Simulation summary

According to LDA, ordered Sc0.5In0.25Al0.25N (space group P2/m) has a Debye characteristic temperature from elastic data of 741.4 K.
According to LDA, Cd5Se4Te (space group I-4m2) has a Debye characteristic temperature from elastic data of 165.1 K.
At the r2SCAN level, GaCsF4 (space group I-4m2) shows a Debye characteristic temperature from elastic data of 182.3 K.
At the WC level, ordered Cs0.5Li1.5S (space group P-3m1) shows a Debye characteristic temperature from elastic data of 157.5 K.
According to PBEsol, Al2RhRu (space group P4/mmm) has a Debye characteristic temperature from elastic data of 539.6 K.
At the PET-OMat-S (machine-learned potential) level, GaIn2SbAs2 (space group Imm2) shows a Debye characteristic temperature from elastic data of 236.6 K.
According to PET-OMat-S (machine-learned potential), Al3PSb2 (space group Imm2) has a Debye characteristic temperature from elastic data of 331.7 K.
In experiments on Pd (Fm-3m), the Debye temperature is 275 K. At the PBE level, fcc Pd shows a Debye characteristic temperature from elastic data of 264.7 K.
At the GFN1-xTB (tight binding) level, InGa4AlN6 (space group Cm) shows a Debye characteristic temperature from elastic data of 413.9 K.
According to PBE, Be3Cd3SSe5 (space group P3m1) has a Debye characteristic temperature from elastic data of 255.7 K.
At the GFN1-xTB (tight binding) level, Ga3AlSbAs3 (space group Pm) shows a Debye characteristic temperature from elastic data of 265.4 K.
At the PET-OMat-S (machine-learned potential) level, ordered In0.5Ga0.5As0.25Sb0.75 (space group Pmm2) shows a Debye characteristic temperature from elastic data of 216.0 K.
According to PET-OMAD-S+D3(BJ) (machine-learned potential), cubic LaOF (space group F-43m) has a Debye characteristic temperature from elastic data of 674.1 K.
At the PET-MAD-S 1.6 (machine-learned potential) level, InAlGaP3 (space group Cm) shows a Debye characteristic temperature from elastic data of 388.6 K.
According to r2SCAN, GaIn2P2As (space group P3m1) has a Debye characteristic temperature from elastic data of 317.2 K.
According to PBEsol, Ta2O5 (space group Pmmn) has a Debye characteristic temperature from elastic data of 389.9 K.
Experimentally, CdS (hexagonal, P63mc) has a Debye temperature of 215 K. According to PBE+D3(BJ), rock-salt CdS has a Debye characteristic temperature from elastic data of 308.8 K.
At the PBE level, In6As5Sb (space group Pm) shows a Debye characteristic temperature from elastic data of 222.7 K.
As measured, SnCdAs2 (chalcopyrite, I-42d) has a Debye temperature of 234 K (calorimetric, 0 K value, low-temperature specific heat). At the MACE-MPA-0 (machine-learned potential) level, SnCdAs2 (space group R-3m) shows a Debye characteristic temperature from elastic data of 220.7 K.
When BN (P63mc) is measured, the Debye temperature is 1460 K (w-BN (wurtzite)). At the PBEsol level, w-BN (space group P6_3mc) shows a Debye characteristic temperature from elastic data of 1903 K.
Experiment gives Zr (P6/mmm) a Debye temperature of 306.1 K (polycrystal, from elastic constants, from ultrasonic speeds at about 7-11 GPa). According to PBE, omega-Zr (space group P6/mmm) has a Debye characteristic temperature from elastic data of 305.1 K.
At the PET-OMat-S (machine-learned potential) level, Ga6PAs2Sb3 (space group Pm) shows a Debye characteristic temperature from elastic data of 281.3 K.
According to PBE, CoFeF4 (space group Cmmm) has a Debye characteristic temperature from elastic data of 396.8 K.
At the PBEsol level, Ga3AsSb2 (space group Imm2) shows a Debye characteristic temperature from elastic data of 273.6 K.